First-principles data

Crystal  Space group  Case  observed  Theory  Result
CaCo2Ge2  I4/mmm  -  a = 4, c = 10.33 Å  DFT-PBEsol  ρ 6.432 g/cc; ⟨dNN⟩ 2.459 angstrom; lattice parameter a 3.916 angstrom; lattice parameter c 10.21 angstrom; ⟨dNN⟩ (Co site, 4-fold coordination) 2.305 angstrom
titanium cobalt nickel silicide (TiCoNiSi6)  No. 156  -1% uniaxial strain along [1-100]  -  SevenNet-0 (machine-learned potential)  V/N 14.2 Å³/atom
L12 TiCo3  No. 221  -  -  DFT-PBEsol  lowest optical phonon frequency at Γ (imaginary shown as negative) 202.4 1/cm
vanadium selenide (V3Se4)  No. 12  -  -  PBE+rVV10L  magnetic moment per atom 0.28 μ_B/atom
Al3PAs2  No. 44  -  -  PET-OMat-S (machine-learned potential)  K0 72 GPa
nickel diarsenide  No. 15  -  -  DFT-PBEsol  lowest optical phonon frequency at Γ (imaginary shown as negative) 39.75 1/cm
W3VS4Se4  No. 187  -  -  PBE+D3(BJ)  heat of formation -0.75 eV per atom
scandium indium nitride (ScInN2)  No. 123  -  -  DFT-PBEsol  V/N 11.9 Å³/atom